GGA-PBEsol predicts that ZrTe2 (P-3m1) has a volume per atom of 28.5 A^3/atom. PBE+U predicts that Cs2 O13 V6 (C2/m) has a volume per atom of 13.7 A^3/atom. PET-MAD-S 1.6 (machine-learned potential) predicts that Hf1 O4 Ti1 (I41/amd) has a volume per atom of 12.1 A^3/atom. WC gives Cd3 Na2 Te4 (P-43m) a volume per atom of 33.7 A^3/atom. r²SCAN gives Li1 O6 Os1 Si2 (Fm-3m) a volume per atom of 10.9 A^3/atom. SevenNet-0 (machine-learned potential) predicts that Hf1 O6 Sn1 Sr2 (I4/m) has a volume per atom of 13.8 A^3/atom. rev-vdW-DF2 gives Cu2CdSnO4 (P4mm) a volume per atom of 14.1 A^3/atom. PET-OMat-S (machine-learned potential) predicts that Al6 Cu3 Mn2 Re1 (C2/m) (uniaxial strain ∥ [001]: +3%) has a volume per atom of 13.7 A^3/atom. GGA-PBEsol gives Br1 Cl4 Na5 (R-3m) a volume per atom of 22.7 A^3/atom. GGA-PBEsol gives TaP (I41md) (-1.5% uniaxial strain along [100]) a volume per atom of 15.4 A^3/atom. PET-OMAD-S (machine-learned potential) predicts that As1 Bi1 Cd1 Sn1 (R3m) has a volume per atom of 32.2 A^3/atom. PET-MAD-S 1.6 (machine-learned potential) gives cubic PbTiO3 (Pm-3m) (relaxed from Pmmm) a volume per atom of 12.2 A^3/atom. In the lab, PbTiO3 (P4mm) shows a volume of 12.63 Å³/atom (diffraction). r²SCAN gives WTeMo2O12 (P4) a volume per atom of 13.2 A^3/atom. MACE-MPA-0 (machine-learned potential) gives C1 Cd2 In1 (Cmcm) a volume per atom of 22.4 A^3/atom. PET-OMat-S (machine-learned potential) predicts that Cd1 Fe1 Mg6 O8 (P4/mmm) ((001) biaxial strain, ε = +1%) has a volume per atom of 10.6 A^3/atom. GGA-PBE predicts that Ba2 Mn2 O1 Sb2 (P63/mmc) has a volume per atom of 28.0 A^3/atom. In the lab, it shows a volume of 27.50 Å³/atom (diffraction). PET-OMat-S (machine-learned potential) gives Ti3Hf2C2N3 (I4/mmm) (+1.6% biaxial strain in the (001) plane) a volume per atom of 11.2 A^3/atom. GGA-PBE predicts that Sr2HfTiO6 (P4/mmm) (at 9 GPa) has a volume per atom of 12.6 A^3/atom. GGA-PBEsol predicts that Sr3Zr3In2C2 (P-4m2) has a volume per atom of 23.0 A^3/atom. EAM (force field) predicts that Fe2Co5Ni (P4/mmm) (-2% uniaxial strain along [001]) has a volume per atom of 11.2 A^3/atom. GGA-PBEsol gives Mg1 O2 Zn1 (R-3m) ((0001) biaxial strain, ε = +2%) a volume per atom of 9.8 A^3/atom. GGA-PBE gives Cd5ZnSSe5 (Pm) (+3.6% uniaxial strain along [010]) a volume per atom of 28.4 A^3/atom. GGA-PBE predicts that Li2 Nb1 O6 Ta1 (R-3) (6 GPa) has a volume per atom of 10.4 A^3/atom. GGA-PBE predicts that Ag3 Cu2 Fe2 Ga1 (Pmmm) has a volume per atom of 14.7 A^3/atom.